compound & space group & case & method & remark & result & lab value \\
\hline
titanium copper antimonide (Ti₁₀CuSb₅) & C2 & Zr-on-Ti substitution (6-fold site), 1 in 20 & DFT-r2SCAN & - & lattice constant a 11.74 Å; cell length b 10.51 Å; lattice constant c 5.246 Å; ⟨dNN⟩ (dopant site, 6-fold coordination) 2.777 Å; relative variation of the volume per atom 1.234 % & - \\
rubidium iodide (RbI₃) & Pnma & Cs-on-Rb substitution, 1 in 8 & DFT-r2SCAN & - & lattice constant a 10.95 Å; cell length b 6.770 Å; lattice constant c 9.989 Å; ⟨dNN⟩ (dopant site, 10-fold coordination) 4.008 Å; relative variation of the volume per atom 1.138 % & - \\
Ga₃TeSeS & - & Cd-on-Ga substitution (next to 1 Ga and 3 Se) in a sheet, 1 in 18 & DFT-r2SCAN & doubtful: the k-mesh, or the interpolation on it, may be too coarse & lattice constant a 3.763 Å; cell length b 19.98 Å; distance between the outermost atomic planes 5.271 Å; ⟨dNN⟩ (dopant site, 4-fold coordination) 2.638 Å; areal strain based on area per atom -0.844 % & - \\
wolframite-type GaTaO₄ & P2/c & Se-on-Ga substitution, 1 in 4 & DFT-r2SCAN & - & lattice constant a 4.674 Å; cell length b 5.701 Å; lattice constant c 5.016 Å; ⟨dNN⟩ (dopant site, 6-fold coordination) 2.194 Å; relative variation of the volume per atom 5.032 % & - \\
ordered MoSe₁.₅Te₀.₅ & P3m1 & Fe-on-Mo substitution (next to 3 Se and 3 Te), 1 in 8 & rev-vdW-DF2 & - & lattice constant a 3.360 Å; lattice constant c 13.21 Å; ⟨dNN⟩ (dopant site, 6-fold coordination) 2.551 Å; relative variation of the volume per atom -0.464 % & - \\
D03 Fe₃Ga & - & - & DFT-r2SCAN & - & lattice constant a 5.794 Å & a = 5.812 Å \\
ordered InP₀.₂₅As₀.₇₅ & R3̄m & - & DFT-r2SCAN & - & lattice constant a 3.981 Å; lattice constant c 39.15 Å & - \\
La2Au4Ga3Sb & P-4m2 & - & DFT-r2SCAN & - & lattice constant a 4.467 Å; lattice constant c 10.98 Å & - \\
LaAgSeTe & P2₁/c & I-on-Te substitution, 1 in 8 & DFT-r2SCAN & - & lattice constant a 6.816 Å; cell length b 8.022 Å; lattice constant c 8.022 Å; ⟨dNN⟩ (dopant site, 3-fold coordination) 3.034 Å; relative variation of the volume per atom 0.806 % & - \\
hafnium titanium nitride (Hf₅TiN₆) & P2/m & - & DFT-r2SCAN & - & lattice constant a 5.497 Å; cell length b 3.176 Å; lattice constant c 7.761 Å & - \\
intermetallic VMo₇ & R3̄m & - & DFT-r2SCAN & - & lattice constant a 8.845 Å; lattice constant c 10.85 Å & - \\
LaPd₂GeSb & P4/nmm & - & DFT-r2SCAN & - & lattice constant a 4.500 Å; lattice constant c 10.42 Å; mass density 8.598 g/cm^3; average nearest-neighbor distance 2.738 Å; min. internuclear distance 2.519 Å & - \\
Hf2Se3Te & Pm & Cl substituting for Se (site 2 of 3), 1 in 12 & r²SCAN+D3(BJ) & - & lattice constant a 6.458 Å; cell length b 3.788 Å; lattice constant c 6.549 Å; ⟨dNN⟩ (dopant site, 3-fold coordination) 2.699 Å; relative variation of the volume per atom -0.626 % & - \\
tin platinum sulfide (Sn₄PtS₁₀) & C2/m & - & r²SCAN+D3(BJ) & - & lattice constant a 31.38 Å; cell length b 3.637 Å; lattice constant c 5.837 Å; mass density 4.938 g/cm^3; average nearest-neighbor distance 2.502 Å; conventional unit-cell parameter β 90.42 degrees & - \\
Zn₂Sn₂PSb₃ & C2 & Ga-on-Zn substitution, 1 in 8 & DFT-r2SCAN & - & lattice constant a 13.75 Å; cell length b 6.190 Å; lattice constant c 6.175 Å; ⟨dNN⟩ (dopant site, 4-fold coordination) 2.610 Å; relative variation of the volume per atom 1.098 % & - \\
intermetallic CaYSn₂ & P4/mmm & - & DFT-r2SCAN & - & lattice constant a 3.511 Å; lattice constant c 8.857 Å & - \\
Hf2CrB6 & P-31m & Ti substituting for Hf, 1 in 6 & DFT-r2SCAN & - & lattice constant a 5.322 Å; lattice constant c 3.363 Å; ⟨dNN⟩ (dopant site, 12-fold coordination) 2.428 Å; relative variation of the volume per atom -1.746 % & - \\
hafnium tantalum niobium carbide (HfTa₂NbC₄) & R3m & W-on-Hf substitution, 1 in 4 & DFT-r2SCAN & - & lattice constant a 3.175 Å; lattice constant c 31.12 Å; ⟨dNN⟩ (dopant site, 6-fold coordination) 2.236 Å; relative variation of the volume per atom -1.146 % & - \\
strontium calcium lead selenide (Sr₂CaPbSe₄) & P2/m & - & DFT-r2SCAN & - & lattice constant a 7.547 Å; cell length b 4.365 Å; lattice constant c 7.585 Å & - \\
β-Al₂TiO₅ & Cmcm & Sb-on-Ti substitution, 1 in 6 & DFT-r2SCAN & - & lattice constant a 3.606 Å; cell length b 9.382 Å; lattice constant c 9.779 Å; ⟨dNN⟩ (dopant site, 6-fold coordination) 2.075 Å; relative variation of the volume per atom 1.879 % & - \\
intermetallic Y₄Au₂MgGa & C2/m & - & DFT-PBEsol & - & lattice constant a 8.700 Å; cell length b 5.056 Å; lattice constant c 8.975 Å; mass density 7.525 g/cm^3; average nearest-neighbor distance 3.008 Å; Mg–neighbour distance averaged over the 14 closest atoms 3.275 Å & - \\
strontium iridium gallium oxide (SrIrGaO₆) & P312 & - & DFT-r2SCAN & - & lattice constant a 5.146 Å; lattice constant c 5.355 Å & - \\
LiSb3O8 & P21/c & Mg substituting for Li, 1 in 4 & DFT-r2SCAN & - & lattice constant a 5.653 Å; cell length b 4.728 Å; lattice constant c 10.39 Å; ⟨dNN⟩ (dopant site, 6-fold coordination) 2.083 Å; relative variation of the volume per atom 1.465 % & - \\
Cd2HgSe2Te & Cm & - & DFT-HSE06 & - & lattice constant a 14.75 Å; cell length b 4.455 Å; lattice constant c 6.278 Å; mass density 6.323 g/cm^3; average nearest-neighbor distance 2.691 Å; conventional unit-cell parameter β 115.1 degrees & - \\